Task: estimate the DFT-PBE result for layered LiCoO2 (R-3m) (remark: without LO-TO splitting).
Answer: highest Γ-point phonon frequency 569 cm^-1
As measured, it has a highest zone-centre phonon of 595 cm⁻¹ (rhombohedral layered, Raman spectroscopy).

Task: estimate the PET-OMat-S (machine-learned potential) result for Nb$_3$CN$_2$ (Amm2, #38).
Answer: bulk modulus 272 GPa

Q: What does rev-vdW-DF2 give for AlCuGeSe$_4$ (I$\bar{4}$, #82) ((100) in-plane biaxial strain of -2%)?
A: The computed smallest direct gap is 0.977 eV.

Task: estimate the DFT-PBEsol result for SnCu$_3$Ag$_3$Sb (Pmm2, #25) ((001) in-plane biaxial strain of +2%).
Answer: a 4.548 angstrom, unit-cell edge length b 5.909 angstrom, c-axis lattice parameter 4.944 angstrom, D$_{calc}$ 9.433 g cm⁻³, avg. NN distance r$_{NN}$ 2.764 angstrom and shortest Ag–neighbor distance in the first coordination shell 2.766 angstrom

Task: estimate the DFT-PBEsol result for hawleyite (cadmium monosulfide) ((110) in-plane biaxial strain of +1.5%) (remark: doubtful).
Answer: mean electronic dielectric constant ε$_∞$ 6.539 and zero-frequency electronic refractive index (directional average) 2.557
Experimentally, unstrained CdS (hawleyite, F-43m) has a refractive index of 2.5 (at 589 nm). Experimentally, unstrained CdS (zincblende, F-43m) has an electronic permittivity of 5.27.

Task: estimate the SevenNet-0 (machine-learned potential) result for In2GaAlSb4 (P3m1) (-2.4% biaxial strain in the (11-20) plane).
Answer: strain energy per atom 6.766 meV per atom and average in-plane stress (tensile positive) -1.361 GPa

Q: What does HSE06@PBE give for ordered Hf$_{0.25}$Zr$_{0.75}$O$_2$ (P$\bar{4}$m2, #115)?
A: The computed electronic band gap is 6.19 eV.

Q: What does MACE-MPA-0 (machine-learned potential) give for NiPdGe$_2$ (Pmn2$_1$, #31) ((010) in-plane biaxial strain of -0.8%)?
A: The volume per atom is 15.0 Å³/atom.

Task: estimate the DFT-r2SCAN result for Na2AgI3 (P-3m1) (remark: without LO-TO splitting).
Answer: highest Γ-point phonon frequency 176 cm^-1

Q: What does MACE-MPA-0 (machine-learned potential) give for cubic perovskite KNiF3 (Pm-3m) (+0.75% biaxial strain in the (001) plane) (remark: not the ground state)?
A: The lowest optical-branch frequency at the BZ center (negative for an imaginary mode) is 127.1 cm^-1.

Q: What does GW (G0W0 from PBE) give for K$_2$Mg$_2$SbBi (P4mm, #99)?
A: The computed electronic band gap is 1.12 eV.

Task: estimate the MACE-MPA-0 (machine-learned potential) result for orthorhombic BaCaTi2O6 (#25) (+1.5% uniaxial strain parallel to [010]).
Answer: volume per atom 12.9 Å³/atom

Q: What does DFT-PBEsol give for LaCsCl$_4$ (R$\bar{3}$m, #166) (at a pressure of 6 GPa) (remark: without LO-TO splitting)?
A: The highest Γ-point phonon frequency is 279 cm^-1.

Task: estimate the DFT-PBEsol result for Al2PAs (P3m1) (on the lattice of Ga2PAs).
Answer: hole eff. mass (directional harmonic avg.) 0.336 m_e

Task: estimate the PBE0 result for Sn$_2$CSi$_5$ (Cmm2, #35) (-1% strain applied along the [100] axis).
Answer: computed electronic band gap 0.00 eV

Task: estimate the MACE-MPA-0 (machine-learned potential) result for MgAs$_2$O$_6$ (P$\bar{4}$2$_1$m, #113).
Answer: formation energy per atom -1.59 eV/atom